## AlScO3 (R32, no. 155), under uniaxial strain of +0.5% in the [0001] direction
rev-vdW-DF2 results
calculated E_g: 4.42 eV

## Sn4SSe3 (P4/mmm, no. 123)
PBE+SOC results
calculated E_g: 0.17 eV
expt.: Sn4SSe3 (alloy, Pnma): band gap = 0.99 eV (77 K)